{"formula": "fluorite CeO₂", "xc": "PET-OMat-S (machine-learned potential)", "remark": "without LO-TO splitting", "top optical phonon [cm-1]": 417, "measured": "highest zone-centre phonon 465 cm⁻¹ (fluorite)"}
{"formula": "Au₂CuIn", "sg": "Pmmm", "xc": "GGA-PBEsol", "remark": "without LO-TO splitting", "top optical phonon [cm-1]": 162}
{"formula": "ordered Mg₀.₇₅Zn₀.₂₅O", "sg": "Pm3̄m", "case": "uniaxial strain ε = -1.2% along [111]", "xc": "GGA-PBEsol", "remark": "without LO-TO splitting", "top optical phonon [cm-1]": 522}
{"formula": "AuCuSnBi", "sg": "P3m1", "case": "+2% biaxial strain in the (11-20) plane", "xc": "SevenNet-l3i5 (machine-learned potential)", "remark": "without LO-TO splitting", "top optical phonon [cm-1]": 138}
{"formula": "ordered Cd₀.₅Hg₀.₅Se", "sg": "R3m", "xc": "GGA-PBE", "remark": "without LO-TO splitting", "top optical phonon [cm-1]": 169}
{"formula": "AuAgSn₃", "sg": "C2", "xc": "WC", "remark": "without LO-TO splitting", "top optical phonon [cm-1]": 167}
{"formula": "tetragonal YC₂", "xc": "PET-OMAD-S (machine-learned potential)", "remark": "without LO-TO splitting", "top optical phonon [cm-1]": 1641}
{"formula": "BeZn3S3Se", "sg": "P3m1", "xc": "GGA-PBEsol", "remark": "without LO-TO splitting", "top optical phonon [cm-1]": 532}
{"formula": "In₂GaAs₃", "sg": "Imm2", "case": "sheared by +2.25% between the [001] and [100] axes", "xc": "PET-OMat-S (machine-learned potential)", "remark": "without LO-TO splitting", "top optical phonon [cm-1]": 233}
{"formula": "Mg2SnGeO6", "sg": "R3", "xc": "SevenNet-0 (machine-learned potential)", "remark": "without LO-TO splitting", "top optical phonon [cm-1]": 628}
{"formula": "ordered Cd₀.₅Zn₀.₅S", "sg": "R3m", "case": "(101̄0) plane strained biaxially by -1.5%", "xc": "PET-OMat-S (machine-learned potential)", "remark": "without LO-TO splitting", "top optical phonon [cm-1]": 319}
{"formula": "ZrTiN2I2", "sg": "Pmm2", "xc": "PBE+D3(BJ)", "remark": "without LO-TO splitting", "top optical phonon [cm-1]": 653}